DFT results

potassium metaniobate (space group No. 221) was studied in r²SCANh, where its lattice constant a equals 3.984 Å. Experiment gives it a = 4.022 Å (cubic, phase above 435 C). cubic perovskite potassium trifluoromanganate was studied in PBE0, where its lattice constant a equals 4.208 Å. Experimentally, it has a = 4.187 Å (240 K, diffraction). InKSe₂ (space group No. 15) was studied in revTPSS, where its lattice constant a equals 11.548 Å, its lattice constant b equals 11.562 Å, its lattice constant c equals 15.846 Å and its cell angle β equals 100.43 degrees. gadolinium orthovanadate (space group No. 141) was studied in PBE+U, where its lattice constant a equals 7.277 Å and its lattice constant c equals 6.380 Å. In experiments on GdVO4 (I41/amd), a = 7.18, c = 6.33 Å (powder XRD).